Within r²SCAN, LiLuO2 (space group #12) is found to have a calculated density of 7.67 g/cm^3, an energy relative to competing phases of 35 meV/atom and a cohesive energy of the solid of 6.04 eV/atom.
Within PBE, Cs2Hg3Te2Se2 (space group #45) is found to have a calculated density of 6.19 g/cm^3, an energy relative to competing phases of -2 meV/atom and a cohesive energy of the solid of 1.91 eV/atom.
manganic oxide (space group #9) (double counting: following, kelvin: 600) was studied in PBEsol+DMFT at 600 K, paramagnetic, where its DMFT band gap in the paramagnetic phase equals 1.1 eV, its largest PM-state long-lived site magnetic moment along one axis calculated with DMFT equals 3.9 μ_B and its largest equal-time local moment along one axis in DMFT equals 3.98 μ_B. Measurements on Mn2O3 (ζ, perovskite, P-1) find a band gap of 0.45 eV (direct).
potassium monoferrite (space group #61) was studied in r2SCAN+U, where its V/N equals 15.6 Å3/atom. In experiments on it, the volume is 15.55 Å³/atom (diffraction).
Cu3PtTe2I3 (space group #164) was studied in HSE06, where its theoretical minimum direct energy gap equals 1.18 eV.
Within r2SCAN+D4, iodic anhydride (space group #4) is found to have a V/N of 15.5 Å3/atom.
Within a fit to the RPA's screening (on r2SCAN's bands), RbKAgAs (space group #40) is found to have an inverse screening radius of 1.13 Å⁻¹.
lanthanum oxide fluoride (space group #129) was studied in r²SCAN, where its E_f equals -4.12 eV/atom. Measurements on LaOF (R-3m) find a formation enthalpy of -1211 kJ/mol, or -4.184 eV/atom (powder, 298 K, oxide melt drop solution calorimetry).